According to r2SCAN meta-GGA, the (010) surface of Sn2Sb2SeTe4 (Cm) (12.2 Å film) (remark: doubtful: it includes the strain energy of another functional's geometry) has a surface energy per unit area of 0.17 J m-2.
At the r2SCAN meta-GGA level, an atomically thin sheet of ScGeBiTe4 (R3m, rhombohedral) (1 monolayer) (remark: doubtful: it includes the strain energy of another functional's geometry) shows a formation enthalpy of -0.57 eV per atom.
According to MACE-MPA-0+D3(BJ) (machine-learned potential), BiBr (C2/m) has a formation enthalpy of -0.68 eV per atom.
At the PBE+D3(BJ) level, Pt3TeSe5 (P3m1, trigonal) shows an a of 3.826 Å and a c lattice constant of 14.52 Å.
According to DFT (PBE), a sheet of 2H-WSSe (P63mc) (1 layer) (remark: doubtful) has a valence band maximum below the vacuum level of 5.04 eV.
At the DFT (PBE) level, a (110)-oriented surface of Tl2WCl6 (Fm-3m, cubic) (t_film = 14.2 Å) shows a work function of 4.64 eV.
At the r2SCAN+rVV10 level, an atomically thin sheet of CdI2-type stannic selenide (4 monolayers) shows a CBM depth below vacuum of 5.32 eV. As measured, SnSe2 (P-3m1) has an electron affinity of 5.18 eV (n-type).
According to DFT (PBEsol), a (100)-oriented film of RuCo2 (thickness ≈ 9 Å, indexed as {10-12} in the underlying hexagonal cell, Al substituted for the outermost Co) (remark: doubtful) has a magnetization M of 0.42 Bohr magnetons per atom.
At the optB88-vdW level, cubic perovskite barium zirconium oxide shows a polycrystalline P-wave velocity of 6.861 km s⁻¹, a S-wave velocity of the polycrystalline material of 3.998 km s⁻¹ and a Debye temperature (elastic) of 534.6 K. In the lab, BaZrO3 (Pm-3m) shows a Debye temperature of 544 K (from elastic constants, ultrasonic pulse echo).
At the DFT (PBE) level, a neutral Nb vacancy defect in Ti2TaNbRu4 (P4/mmm, tetragonal) (supercell of 32 atoms) shows a density of electronic states g(E) within roughly 0.4 eV on either side of the Fermi level of 0.515 states/eV per atom.
At the DFT (PBEsol) level, a Sn substitutional on Mo (site 1 of 2) in TaMoN2 (P-3m1, trigonal) (1/8 substitution) shows a density of electronic states g(E) within roughly 0.4 eV on either side of the Fermi level of 0.411 states/eV per atom.
At the DFT (PBEsol) level, a (110)-oriented surface of BeZnO2 (I-42d, tetragonal) (t_film = 6.0 Å) shows a CBM depth below vacuum of 3.58 eV.
At the DFT (PBEsol) level, a (100)-oriented surface of Ca3H2I4 (I4/mmm, tetragonal) (t_film = 13.4 Å) shows a CBM depth below vacuum of 3.65 eV.
According to r2SCAN meta-GGA, a (110)-oriented surface of Ta2W2Mo3 (C2/m, monoclinic) (t_film = 4.4 Å) has a density of electronic states g(E) within roughly 0.2 eV on either side of the Fermi level of 0.909 states/eV per atom.
According to DFT (PBE), an As substitutional on Se in a sheet of ordered AlSe0.5S0.5 (1/9 substitution) (remark: doubtful: it includes the strain energy of another functional's geometry) has an energy of substitution of 2.06 eV.
At the rSCAN level, ordered AlAs0.75Sb0.25 (Pmm2, orthorhombic) shows an effective mass of electrons of 0.25 m_0.